{"compound": "Sr2TiRuO6", "space_group": "P4/mmm", "system": "on the lattice of Ba2TiRuO6", "method": "MACE-MPA-0 (machine-learned potential)", "remark": "without LO-TO splitting", "highest phonon wavenumber at q = 0 (without LO–TO splitting) [cm⁻¹]": 570}
{"compound": "Ir2GeSi2", "space_group": "I4/mmm", "method": "revPBE", "mean density of states in a window of roughly ±0.2 eV centred on EF [states/eV per atom]": 0.376}
{"compound": "orthorhombic RuSrO3", "space_group": "Imma", "method": "revPBE", "magnetic moment [μB/atom]": 0.38, "experiment": "RuSrO3 (GdFeO3-type orthorhombic perovskite, Pnma): saturation moment per atom = 0.32 μB (approximate)"}
{"compound": "monoclinic Mo2VSc", "space_group": "P2/m", "system": "(010) biaxial strain, ε = -1.5%", "method": "PET-MAD-S 1.6 (machine-learned potential)", "volume [Å^3/atom]": 16.0}
{"compound": "CdS", "space_group": "P63mc", "method": "Stillinger-Weber (force field)", "volume [Å^3/atom]": 24.8, "experiment": "CdS (F-43m): volume = 24.81 Å³/atom (diffraction)"}
{"compound": "ε-SnAg3", "space_group": "Pmmn", "system": "+1.6% axial strain in the [001] direction", "method": "DFT (LDA)", "mean density of states in a window of roughly ±0.2 eV centred on EF [states/eV per atom]": 0.276, "E_strain [meV/atom]": 0.999, "σ_uniaxial (tensile > 0) [GPa]": 1.088}
{"compound": "ZnBiF6", "space_group": "R-3", "system": "+1.2% uniaxial strain along [0001]", "method": "DFT-PBEsol", "calculated bandgap [eV]": 0.00}
{"compound": "monoclinic In2SeS", "space_group": "Pm", "system": "(001) biaxial strain, ε = -1.2%", "method": "PBE+D3(BJ)", "largest S–ligand distance in the first coordination shell [Å]": 2.543, "εzz (z normal to the (001) plane) [%]": 0.988}
{"compound": "rhombohedral TaHfN2", "space_group": "R3m", "system": "using the HfZrN2 cell parameters", "method": "DFT-PBE", "mean density of states in a window of roughly ±0.2 eV centred on EF [states/eV per atom]": 0.461, "⟨vF⟩ [10⁵ m/s]": 4.821}
{"compound": "tetragonal TiZrHf2S8", "space_group": "I-42m", "method": "DFT-PBE", "direction-averaged hole mass mh (harmonic mean) [m₀]": 0.528}
{"compound": "Ti2S3O", "space_group": "Amm2", "system": "-0.8% uniaxial strain along [010]", "method": "PET-OMat-S (machine-learned potential)", "volume [Å^3/atom]": 16.9}
{"compound": "monoclinic Ta2InBiSe8", "space_group": "P2", "system": "at 2 GPa", "method": "PBE+D3(BJ)", "volume [Å^3/atom]": 23.6}